{"formula": "Ti5Co4Al", "sg": "P4/mmm, No. 123", "xc": "r2SCAN", "density of states within about 0.2 eV of the Fermi level [states/eV per atom]": 0.577, "spin polarisation near the Fermi level [%]": 64.81, "largest spin moment on one atom [μB]": 1.473}
{"formula": "Rh7Si", "sg": "Fm-3m", "xc": "r2SCAN", "density of states within about 0.2 eV of the Fermi level [states/eV per atom]": 0.896, "shear modulus (Hill average) [GPa]": 146.6, "Young's modulus (Hill average) [GPa]": 373.6, "elastic constant C11 [GPa]": 412.6, "elastic constant C12 [GPa]": 207.6, "elastic constant C44 [GPa]": 186.4}
{"formula": "trimanganese silicide (Mn3Si)", "sg": "Pm-3n, No. 223", "case": "at 2 GPa", "xc": "HISS", "density of states within about 0.2 eV of the Fermi level [states/eV per atom]": 0.335, "spin polarisation near the Fermi level [%]": 23.88, "largest spin moment on one atom [μB]": 4.182, "lab value": "Mn3Si (Fm-3m) at ambient pressure: ordered moment = 1.72 μB (single crystal, for Mn, single-crystal neutron diffraction)"}
{"formula": "platinum digermanide (PtGe2)", "sg": "Pnnm, No. 58", "xc": "LDA+SOC", "density of states within about 0.2 eV of the Fermi level [states/eV per atom]": 0.365}
{"formula": "Sr2Pt4AgSb3", "sg": "P-4m2, No. 115", "case": "-1.5% strain applied along the [001] axis", "xc": "OFR2", "remark": "doubtful", "density of states within about 0.2 eV of the Fermi level [states/eV per atom]": 0.368}
{"formula": "CoAg2AuIn2", "sg": "P-4m2", "case": "on the lattice of CoPd2AuIn2", "xc": "PBEsol", "density of states within about 0.2 eV of the Fermi level [states/eV per atom]": 0.428}
{"formula": "Ni2AuSn4", "sg": "R-3m", "case": "+3.6% biaxial strain in the (11-20) plane", "xc": "TASK", "density of states within about 0.2 eV of the Fermi level [states/eV per atom]": 0.373}
{"formula": "ScNiO3", "sg": "R3c, No. 161", "xc": "MGGAC", "density of states within about 0.2 eV of the Fermi level [states/eV per atom]": 0.139, "spin polarisation near the Fermi level [%]": 100, "largest spin moment on one atom [μB]": 1.046}
{"formula": "CuAl6", "sg": "I4/mmm, No. 139", "case": "biaxial ε∥ = -0.75%, (001) plane", "xc": "PBEsol", "density of states within about 0.2 eV of the Fermi level [states/eV per atom]": 0.363, "energy relative to the unstrained cell [meV/atom]": 0.605, "mean in-plane stress, positive in tension [GPa]": -0.927}
{"formula": "TiIrO3", "sg": "R3c, No. 161", "xc": "r2SCAN", "density of states within about 0.2 eV of the Fermi level [states/eV per atom]": 0.513, "spin polarisation near the Fermi level [%]": 99.37, "largest spin moment on one atom [μB]": 0.635}
{"formula": "NbNi4Co", "sg": "F-43m, No. 216", "xc": "rev-vdW-DF2", "density of states within about 0.2 eV of the Fermi level [states/eV per atom]": 0.855, "spin polarisation near the Fermi level [%]": -38.48, "largest spin moment on one atom [μB]": 1.338}
{"formula": "WVS4", "sg": "Cm", "xc": "LDA", "density of states within about 0.2 eV of the Fermi level [states/eV per atom]": 0.490}